Calculated properties

compound	space group	method	remark	mean atomic volume [Å3/atom]	experiment
t-HfO$_2$	-	PET-OMat-S (machine-learned potential)	-	11.2	HfO2 (P21/c): volume 11.53 Å³/atom (diffraction)
bcc Fe	-	MACE-MPA-0 (machine-learned potential)	-	11.9	volume 11.84 Å³/atom (diffraction)
MgGeO$_3$	C2/m	MACE-MPA-0 (machine-learned potential)	-	10.5	MgGeO3 (C2/c): volume 10.88 Å³/atom (293 K, diffraction)
GeSi$_4$C	Cm	PBEsol	-	16.6	-
AlB$_5$N$_6$	P$\bar{6}$2m	rVV10	-	9.8	-
InBiSc$_2$Te$_6$	Pm	PBE+D3(BJ)	-	30.3	-
Si4GeSn3	Pm	PET-MAD-S 1.6 (machine-learned potential)	-	25.6	-
α-Sn	Fd$\bar{3}$m	PBEsol	-	34.8	volume 34.19 Å³/atom (diffraction)
HfZr2Ti3N6	C2/m	PET-OMAD-S (machine-learned potential)	-	10.6	-
Al$_2$CO	P$\bar{6}$m2	CHGNet 0.3.0 (machine-learned potential)	-	10.7	-
W$_{14}$TaMo	I$\bar{4}$2m	GFN1-xTB (tight binding)	-	17.5	-
PbMg$_2$IBr$_5$	Pm	PBEsol+D3(BJ)	-	27.9	-
ZrSiN2O	Cc	PBEsol	-	15.3	-
HgCdSTe	P3m1	r2SCAN	-	30.6	-
tetragonal WSi$_2$	I4/mmm	PBEsol	-	13.3	volume 13.48 Å³/atom (diffraction)
SnHfSi$_2$O$_8$	Imm2	SevenNet-l3i5 (machine-learned potential)	-	10.4	-
FeGa$_3$	P4$_2$/mnm	MACE-MPA-0 (machine-learned potential)	-	15.8	volume 16.12 Å³/atom (diffraction)
KH$_2$OBrCl$_2$	Pc	MACE-MPA-0 (machine-learned potential)	doubtful	27.3	-
tetragonal SrTiO$_3$	I4/mcm	PBEsol+U	-	12.0	volume 11.84 Å³/atom (diffraction)
CdHgTe$_2$	P3m1	Stillinger-Weber (force field)	-	33.8	-
CdZnPbO$_4$	Pmma	PBE	-	14.1	-
orthorhombic LiInSe$_2$	-	r2SCAN+rVV10	-	25.9	-
ZrTa$_2$Si$_6$	C222	MACE-MPA-0 (machine-learned potential)	-	15.0	-
WMoS$_4$	Pm	MACE-MPA-0+D3(BJ) (machine-learned potential)	-	17.7	-